Computed values

* Al₅P₂As₂Sb (Imm2): r2SCAN mean atomic volume 23.1 A^3/atom
* GaSCl (P21/m), on the lattice of AlSCl: HSE06+D3 calculated smallest valence-to-conduction band gap at the same k-point 4.414 eV
* CsRbSn2O3 (R-3m): r2SCAN lowest optical-branch frequency at the BZ center (negative for an imaginary mode) 49.19 cm⁻¹
* Ga₂AgCaSi (Imm2), fixed CaCuGa₂Si cell: r2SCAN electron-phonon coupling constant λ 0.264, average distance an electron travels between collisions at room temperature 17.88 nm
* NiRuSc₂ (P4/mmm): RPA@PBEsol (remark: doubtful: it includes the strain energy of another functional's geometry) formation energy -0.56 eV atom⁻¹
* Zn₂Mg₂Se₃Te (Pm): LDA reciprocal of the direction-averaged inverse hole effective mass 0.273 m₀
* Ga₃InCo₂Fe (C2/m): r2SCAN (remark: doubtful) mean atomic volume 14.4 A^3/atom
* B5N4As (I-4): r2SCAN formation energy -0.57 eV atom⁻¹
* HfZr2MoN4 (P3m1): WC D(E) averaged from about 0.2 eV below to about 0.2 eV above E_F 0.572 states/eV per atom
* MgGeP₂O₈ (C2/m): PBEsol lowest optical-branch frequency at the BZ center (negative for an imaginary mode) 146.5 cm⁻¹, ⟨ε_∞⟩ 3.119, directionally averaged lattice thermal conductivity κ_L at room temperature 8.775 W m⁻¹ K⁻¹, mean κ_lat of the monoisotopic crystal at room temperature 8.883 W m⁻¹ K⁻¹, directionally averaged long-wavelength refractive index 1.766
* calcium hafnate (CaHfO₃) (Cmcm): PBEsol (remark: without LO-TO splitting) ω_max(Γ) 730 cm⁻¹
* CdTi₂N (Cmcm), fixed Zr₂CdN cell: PBEsol (remark: without LO-TO splitting) ω_max(Γ) 503 cm⁻¹
* xenon difluoride (XeF₂) (I4/mmm), at 6 GPa: vdW-DF3-opt1 calculated band-gap energy 1.79 eV
* PtRu₂ (I4/mmm): PBEsol+DMFT calculated band-gap energy 0.00 eV
* In3SbTe2 (I4/mmm): PBEsol D(E) averaged from about 0.2 eV below to about 0.2 eV above E_F 0.349 states/eV per atom
* SnSi2 (Imma): MS-B86bl calculated band-gap energy 0.00 eV
* ordered InP₀.₈Sb₀.₂ (Cm), uniaxially strained by +3% along [100]: GFN1-xTB (tight binding) strain energy E_s 5.321 meV atom⁻¹, uniaxial stress (tension positive) 2.081 GPa
* Li₃H₃I₂ClBr₃ (Cm): PBEsol mean atomic volume 24.5 A^3/atom
* AlIn₅N₄As₂ (P3m1): PBEsol mean atomic volume 18.1 A^3/atom
* Cd₂Cu₂Ba₂S₅ (C2/m): PBEsol lowest optical-branch frequency at the BZ center (negative for an imaginary mode) 35.52 cm⁻¹
* RhPdCu6 (P4/mmm): PET-OMat-S (machine-learned potential) formation energy -0.03 eV atom⁻¹
* ScK₂CsP₂O₈ (P-3m1), uniaxially strained by +1.2% along [11-20]: PBEsol (remark: without LO-TO splitting) ω_max(Γ) 1140 cm⁻¹
* orthorhombic CsPbBr3 (Pnma): r2SCAN mean atomic volume 38.5 A^3/atom; vs experimental value: volume 39.66 Å³/atom (293 K, diffraction)
* GaNi₂Mn (P4/mmm): PBEsol formation energy -0.26 eV atom⁻¹; vs experimental value: GaNi2Mn (Fm-3m): formation enthalpy -119 kJ/mol (give or take 0.04, by high-temperature direct reaction calorimetry)